DFT results

compound	space group	system	method	remark	result	experiment
Na2ZnSiSe4	I-4	at 4 GPa	HSE06	-	lattice constant a 6.659 Å; unit-cell parameter c 8.221 Å; theoretical density 4.148 g/cm³; mean nearest-neighbour distance 2.420 Å; minimum distance from Na to its nearest neighbors 2.740 Å; longest Na bond length in the first coordination shell 2.968 Å	-
Mn4Co8SnPb3	Pm-3m, cubic	-	GGA-PBEsol	-	lattice constant a 5.980 Å; theoretical density 11.12 g/cm³; mean nearest-neighbour distance 2.571 Å; minimum distance from Co to its nearest neighbors 2.552 Å; longest Co bond length in the first coordination shell 3.034 Å	-
Sr2Ca2MgCdP4	Cm, monoclinic	-	r²SCAN	-	lattice constant a 16.70 Å; unit cell dimension b 4.273 Å; unit-cell parameter c 7.011 Å; theoretical density 3.426 g/cm³; mean nearest-neighbour distance 2.748 Å; angle between the a and c axes of the conventional cell 90.18 degrees	-
Ge2TiSiO8	Pmmm	-	r²SCAN	-	lattice constant a 2.835 Å; unit cell dimension b 6.231 Å; unit-cell parameter c 6.288 Å; theoretical density 5.221 g/cm³; mean nearest-neighbour distance 1.848 Å	-
Na2La2SbCl5	I4/mmm, tetragonal	under an applied pressure of 1 GPa	r2SCAN+D3(BJ)	-	lattice constant a 6.062 Å; unit-cell parameter c 17.55 Å; theoretical density 3.208 g/cm³; mean nearest-neighbour distance 2.860 Å	-
Ga2Al2Te5Se	P1	-	HSE06	-	lattice constant a 7.109 Å; unit cell dimension b 7.247 Å; unit-cell parameter c 7.253 Å; theoretical density 4.888 g/cm³; mean nearest-neighbour distance 2.550 Å	-
Ba2SrLu4O9	R32, rhombohedral	under an applied pressure of 5 GPa	r²SCAN	-	lattice constant a 5.900 Å; unit-cell parameter c 24.52 Å; theoretical density 8.130 g/cm³; mean nearest-neighbour distance 2.235 Å; minimum distance from Ba to its nearest neighbors 2.697 Å; longest Ba bond length in the first coordination shell 2.764 Å	-
Ca2PtO4	Cmmm	-	HSE06	-	lattice constant a 6.812 Å; unit cell dimension b 9.227 Å; unit-cell parameter c 3.218 Å; theoretical density 5.569 g/cm³; mean nearest-neighbour distance 2.135 Å; minimum distance from Pt to its nearest neighbors 2.049 Å	-
AgInGa5	P4/mmm	-	r²SCAN	-	lattice constant a 4.083 Å; unit-cell parameter c 8.305 Å; theoretical density 6.853 g/cm³; mean nearest-neighbour distance 2.889 Å	-
ZrHg2Sb	I-4m2, tetragonal	-1.6% (001) biaxial strain	r²SCAN	-	lattice constant a 4.238 Å; unit-cell parameter c 9.826 Å; theoretical density 11.56 g/cm³; mean nearest-neighbour distance 2.997 Å; minimum distance from Sb to its nearest neighbors 2.997 Å; longest Sb bond length in the first coordination shell 3.244 Å	-
Zr2Ir2Cu	C2/c, monoclinic	-	r²SCAN	doubtful	lattice constant a 9.620 Å; unit cell dimension b 5.355 Å; unit-cell parameter c 6.957 Å	-
V8CrMo3	C2/m, monoclinic	+1% (100) biaxial strain	r²SCAN	-	lattice constant a 8.657 Å; unit cell dimension b 6.099 Å; unit-cell parameter c 6.645 Å; theoretical density 7.503 g/cm³; mean nearest-neighbour distance 2.562 Å; minimum distance from V to its nearest neighbors 2.534 Å	-
Ni3AgCuGa3	Pmm2, orthorhombic	under an applied pressure of 8 GPa	r²SCAN	-	lattice constant a 2.685 Å; unit cell dimension b 7.239 Å; unit-cell parameter c 5.088 Å; theoretical density 9.348 g/cm³; mean nearest-neighbour distance 2.427 Å; minimum distance from Cu to its nearest neighbors 2.490 Å	-
V6CrRu	Cmmm, orthorhombic	under an applied pressure of 5 GPa	r²SCAN	-	lattice constant a 5.880 Å; unit cell dimension b 8.342 Å; unit-cell parameter c 4.128 Å; theoretical density 7.523 g/cm³; mean nearest-neighbour distance 2.522 Å	-
La2Ni2In	P4/mbm, tetragonal	-	r²SCAN	-	lattice constant a 7.627 Å; unit-cell parameter c 3.868 Å; theoretical density 7.528 g/cm³; mean nearest-neighbour distance 2.799 Å; minimum distance from La to its nearest neighbors 2.937 Å; longest La bond length in the first coordination shell 3.003 Å	a = 7.645, c = 3.891 Å (tetragonal Mo2FeB2 type, single crystal, powder XRD)
Fe2Co3Pt2Ni	I-4m2, tetragonal	-	GGA-PBEsol	-	lattice constant a 3.644 Å; unit-cell parameter c 14.38 Å; theoretical density 12.82 g/cm³; mean nearest-neighbour distance 2.543 Å	-
Cd5ZnSe4Te2	P3m1, trigonal	-	GGA-PBEsol	-	lattice constant a 4.339 Å; unit-cell parameter c 21.47 Å; theoretical density 5.685 g/cm³; mean nearest-neighbour distance 2.631 Å	-
BaLa2Nb2O9	I4/mmm, tetragonal	-	HSE06	-	lattice constant a 3.970 Å; unit-cell parameter c 25.10 Å; theoretical density 6.253 g/cm³; mean nearest-neighbour distance 2.116 Å	-
SrPd5Ge2	Immm	at 9 GPa	r²SCAN	-	lattice constant a 3.864 Å; unit cell dimension b 7.095 Å; unit-cell parameter c 9.780 Å; theoretical density 9.477 g/cm³; mean nearest-neighbour distance 2.499 Å; minimum distance from Pd to its nearest neighbors 2.406 Å	-
Ti5CrMn6	Immm, orthorhombic	under an applied pressure of 10 GPa	r²SCAN	-	lattice constant a 4.091 Å; unit cell dimension b 5.783 Å; unit-cell parameter c 12.23 Å; theoretical density 7.124 g/cm³; mean nearest-neighbour distance 2.462 Å; minimum distance from Mn to its nearest neighbors 2.434 Å	-
TiPt2CoGe2	P-6m2, hexagonal	-	GGA-PBEsol	-	lattice constant a 4.309 Å; unit-cell parameter c 5.302 Å; theoretical density 12.51 g/cm³; mean nearest-neighbour distance 2.540 Å; minimum distance from Co to its nearest neighbors 2.488 Å; longest Co bond length in the first coordination shell 2.817 Å	-
monoclinic FeNbO4	P2/c	-1% biaxial strain in the (001) plane	r²SCAN	-	lattice constant a 4.613 Å; unit cell dimension b 5.574 Å; unit-cell parameter c 5.024 Å; theoretical density 5.470 g/cm³; mean nearest-neighbour distance 1.914 Å; minimum distance from Nb to its nearest neighbors 1.882 Å	FeNbO4 (monoclinic, ordered wolframite type, P2/c): a = 4.65, b = 5.616, c = 4.996 Å (powder, 300 K, XRD Rietveld refinement, on the paper's own axes)
CoPdB2	P21/c	-2% uniaxial strain along [010]	GGA-PBEsol	-	lattice constant a 6.178 Å; unit cell dimension b 3.964 Å; unit-cell parameter c 5.793 Å; theoretical density 8.754 g/cm³; mean nearest-neighbour distance 1.957 Å; minimum distance from B to its nearest neighbors 1.729 Å	-
Cd6MgZnS6Se2	Fmm2, orthorhombic	+1.2% (010) biaxial strain	r²SCAN	-	lattice constant a 8.376 Å; unit cell dimension b 8.182 Å; unit-cell parameter c 23.70 Å; theoretical density 4.558 g/cm³; mean nearest-neighbour distance 2.506 Å; minimum distance from Zn to its nearest neighbors 2.370 Å	-